Ce2O2S (P-3m1); MACE-MPA-0 (machine-learned potential); lowest optical phonon at the zone centre (negative if imaginary) 100.4 cm⁻¹
HfIrRhNi (Pmmm); SevenNet-l3i5 (machine-learned potential); bulk modulus 207 GPa
MgCd₂ZnSO₃ (Pm); MACE-MPA-0 (machine-learned potential); transverse speed of sound in a polycrystal 2.245 km/s; elastic Debye temperature 296.9 K
Ti2PdCoZn2In2 (P-4m2); DFT (r2SCAN); density of states within about 0.2 eV of the Fermi level 0.339 states/eV per atom
NiB (I4₁/amd); optB88-vdW; density of states within about 0.2 eV of the Fermi level 0.608 states/eV per atom
KHI2 (R-3m); r2SCAN+D3(BJ); hole mass (harmonic mean over directions) 0.962 m_e
Ca₂MgN₂ (C2/m); DFT (PBEsol); lowest optical phonon at the zone centre (negative if imaginary) 147.5 cm⁻¹
GeSi₅ (Imm2), uniaxially strained by -1.5% along [010]; Tersoff (force field); volume 20.3 Å³/atom
ordered ZnSe₀.₁₂₅Te₀.₈₇₅ (P3m1), biaxial ε_∥ = -2%, (101̄0) plane; AM05; calculated smallest direct gap 0.677 eV
ordered In₀.₇₅Al₀.₂₅P (I4̄2m), fixed In₃AlAs₄ cell; PET-OMat-S (machine-learned potential) (remark: without LO-TO splitting); top optical phonon 335 cm-1
CaRuO₄F (C2/m); hybrid DFT (HSE06); volume 17.3 Å³/atom
CdAl₂SiN₄ (I4̄2m), under 10 GPa; PET-MAD-S 1.6 (machine-learned potential); volume 10.6 Å³/atom
GaIn₄AsN₄ (Cm); DFT (r2SCAN); volume 16.6 Å³/atom
Ga₅AlN₅As (P3m1); PET-MAD-S 1.6 (machine-learned potential); elastic constant C44 71.88 GPa; Poisson's ratio (Hill average) 0.285; Vickers hardness (empirical estimate) 11.45 GPa; longitudinal speed of sound in a polycrystal 6.684 km/s; transverse speed of sound in a polycrystal 3.664 km/s; elastic Debye temperature 520.5 K
Sr2IrPtGe6 (Amm2); optB88-vdW; energy of formation -0.55 eV/atom
HfP₂O₆F₂ (P3̄m1); rVV10; volume 13.8 Å³/atom
In2GaAlAs4 (P-4m2); mBJ; calculated band gap 1.17 eV
LaNbS₄ (C2/c); AM05; calculated band gap 0.33 eV
Mg3Cd2O5 (I4/mmm); hybrid DFT (HSE06) (remark: doubtful: it includes the strain energy of another functional's geometry); energy of formation -2.03 eV/atom
FrAgHgS₂ (I4̄m2); DFT (r2SCAN); energy of formation -0.58 eV/atom
ordered In₁.₅Al₀.₅Se₃ (R3), biaxial ε_∥ = -1.5%, (0001) plane; DFT (PBEsol) (remark: without LO-TO splitting); top optical phonon 276 cm-1
ZnSb₂ (I4₁22), fixed CdSb₂ cell; hybrid DFT (HSE06); calculated band gap 0.00 eV
BaCdO₂ (R3̄m); hybrid DFT (HSE06); calculated smallest direct gap 3.604 eV; hole mass (harmonic mean over directions) 0.879 m_e
Hf2Ge2SeS (P4mm); HISS; energy of mixing from HfGeSe and HfGeS in the P4/nmm structure 13.24 meV/atom
Sr₂Au (Pnnm); DFT (r2SCAN); longest distance from Sr to its first shell of neighbours 3.141 Å
CsPN₂ (Fd3̄m); DD-PBE0; calculated smallest direct gap 4.533 eV
L12 ZnPt₃, fixed CoPt₃ cell; DFT (r2SCAN); mean distance to the nearest neighbour 2.737 Å; mean distance from the Zn site to its 12 nearest neighbours 2.737 Å
Ca₂YS₃ (P3̄m1); DFT (PBEsol); volume 21.4 Å³/atom
RbBaBi (P4/nmm); MGGAC (remark: doubtful); hole mass (harmonic mean over directions) 1.195 m_e
HfTiNbGa (P4mm); rVV10; density of states within about 0.2 eV of the Fermi level 1.017 states/eV per atom; mean Fermi velocity 3.367 10⁵ m/s
Ag₂InGaTeSe₃ (P1); hybrid DFT (HSE06); volume 28.1 Å³/atom
wurtzite BP (P6₃mc), uniaxially strained by -1.6% along [0001]; DFT (PBEsol); lowest optical phonon at the zone centre (negative if imaginary) 204.0 cm⁻¹; mean lattice thermal conductivity at 300 K 483.0 W/(m K); lattice thermal conductivity across the c axis at 300 K 506.8 W/(m K); lattice thermal conductivity along the c axis at 300 K 435.3 W/(m K); mean lattice thermal conductivity at 300 K with a single isotope of each element 529.6 W/(m K); vs measured: unstrained BP (F-43m): thermal conductivity 350 W/(m K) (300 K); unstrained BP (cubic, F-43m): thermal conductivity 500 W/(m K) (298 K)